- In4Sb3Se (No. 121), neutral In-on-Se antisite, 32-atom cell: rMS-RPBEl density of states within about 0.4 eV of the Fermi level 0.178 states/eV per atom
- Al6AsP5 (No. 146): GFN1-xTB (tight binding) volume 21.4 Å³/atom
- Sc4BiSb2 (I-42d), Ge substituting for Sb, 1 in 8: r2SCAN+SOC (remark: doubtful: it includes the strain energy of another functional's geometry) substitution energy 0.29 eV
- CoC4N2H4Cl2, neutral N-on-C antisite in a sheet, 26-atom cell: LDA (remark: doubtful) work function 4.70 eV
- TaVFe2P2 (No. 31): optB86b-vdW (remark: doubtful: it includes the strain energy of another functional's geometry) energy of formation -0.86 eV/atom
- cubic BaNbO3, Sb replacing Nb, 1 in 7: N12 density of states within about 0.4 eV of the Fermi level 0.230 states/eV per atom
- BaSr2PbO5 (No. 111): r²SCAN energy of formation -2.26 eV/atom
- MoCrC2 (No. 164), Mn replacing Cr (site 1 of 2), 1 in 8: MACE-MPA-0 (machine-learned potential) substitution energy 0.44 eV
- TaB (Cmcm), Ti substituting for Ta, 1 in 14: GGA-PBEsol substitution energy -0.38 eV
- Nb12Ga6B5C (P-31m): SevenNet-l3i5 (machine-learned potential) transverse speed of sound in a polycrystal 2.883 km/s, elastic Debye temperature 388.5 K
- MnCo(100) (No. 51), 5.8 Å film: GGA-PBEsol (remark: doubtful) mean distance to the nearest neighbour 2.375 Å, distance between the film's outermost nuclei 3.878 Å, shortest distance between two atoms 2.360 Å
- Ga4NP2Sb (No. 156): MACE-MPA-0 (machine-learned potential) lowest optical phonon at the zone centre (negative if imaginary) 41.16 cm⁻¹
- Na5BrI4 (No. 139), Se replacing I (site 2 of 2), 1 in 12: LDA net spin moment of the cell 1 μB, largest spin moment on one atom 0.722 μB
- bcc V(111), 7.7 Å film: LDA work function 4.01 eV; vs measured: V (Im-3m): work function = 4.3 eV
- V2CSi (No. 194), neutral Si-on-vanadium antisite, 32-atom cell, from the pure elements: HSE (remark: doubtful: it includes the strain energy of another functional's geometry) defect formation energy 4.21 eV
- CaRuP, thin film exposing the (100) face, about 12 Å thick (on the ordered crystal's own axes): HSE12 calculated band gap 0.00 eV
- MgV4S8(001) (No. 216), 9.7 Å film: HISS (remark: doubtful: the cells may be in different spin or electronic states, so their differences needn't come from the stated change) ionization energy 7.03 eV
- La2RhGe (No. 38), neutral B interstitial, 24-atom cell, from the pure elements: PET-MAD-S 1.6 (machine-learned potential) defect formation energy -0.11 eV
- Pd2PtCu2 (No. 6): EAM (force field) volume 13.8 Å³/atom
- D024 TiPt3 (No. 194), Ca replacing Pt (site 2 of 2), 1 in 24: r²SCAN density of states within about 0.4 eV of the Fermi level 0.540 states/eV per atom
- Y2LuScO6 (P21/c), (010) surface, 10.9 Å film: r²SCAN ionization energy 5.60 eV
- perovskite InCrO3: MACE-MPA-0 (machine-learned potential) (remark: not the ground state) volume 11.1 Å³/atom
- Fr2RbGaF6 (No. 225), neutral Rb-on-Fr antisite, 30-atom cell: B1WC calculated widest gap near the Fermi level 7.595 eV, calculated gap between filled and empty levels 7.595 eV
- Cd4SnSe5(100) (No. 139), 8.1 Å film: HSE calculated smallest direct gap 1.826 eV
- In8Te2Se3S3 (Pm), neutral H interstitial, 32-atom cell: N12 (remark: doubtful: the moment doesn't fit the electron count, so bands are partly filled on this k-mesh) net spin moment of the cell 0.605 μB, largest spin moment on one atom 0.088 μB
- MgCu2SiS2Se2 (No. 42): r²SCAN elastic Debye temperature 325.8 K
- Cs2ZrCl4Br2 (C2/m), (100) surface, 12.8 Å film: HSEsol (remark: doubtful: it includes the strain energy of another functional's geometry) surface energy 0.09 J/m2
- rhombohedral Mn5Al8, Na replacing Mn (next to 3 Al and 9 Mn), 1 in 10: HISS density of states within about 0.4 eV of the Fermi level 0.385 states/eV per atom, spin polarisation near the Fermi level -21.45 %, largest spin moment on one atom 4.250 μB
- V2Ru (No. 139), Os replacing Ru, 1 in 9: r²SCAN substitution energy -0.14 eV
- TiAgCu4 (No. 216): HSE density of states within about 0.4 eV of the Fermi level 0.432 states/eV per atom
- La2Rh3Zn(10-10) (No. 194), 9.6 Å film: r2SCAN+SOC work function 2.80 eV
- Zr2RuGe2 (No. 127): r²SCAN energy of formation -0.82 eV/atom